We ran HSE06+D3(BJ) on antimony on the tellurium site in S3Se2Sn3Te (P1) (site fraction 1/4) and found that its calculated maximum bandgap in the neighbourhood of the Fermi energy is 0.490 eV and its calculated highest occupied to lowest unoccupied eigenvalue gap is 0.000 eV.
As measured, undoped ZnSnAs2 (I-42d) has a band gap of 0.7 eV. We ran HSE06 on gallium on the zinc site in chalcopyrite zinc tin diarsenide (site fraction 1/8) and found that its calculated maximum bandgap in the neighbourhood of the Fermi energy is 0.496 eV and its calculated highest occupied to lowest unoccupied eigenvalue gap is 0.000 eV.
We ran HSE06 on sulfur on the nitrogen site (next to 4 Hf) in CuHf2LaN4 (Cmcm) (site fraction 1/16) and found that its calculated maximum bandgap in the neighbourhood of the Fermi energy is 0.796 eV and its calculated highest occupied to lowest unoccupied eigenvalue gap is 0.000 eV.
As measured, AgAlO2 (Pna21) has a band gap of 2.95 eV (powder). When orthorhombic silver aluminum oxide is calculated with r²SCAN0, the calculated maximum bandgap in the neighbourhood of the Fermi energy is 3.447 eV and the calculated highest occupied to lowest unoccupied eigenvalue gap is 3.447 eV.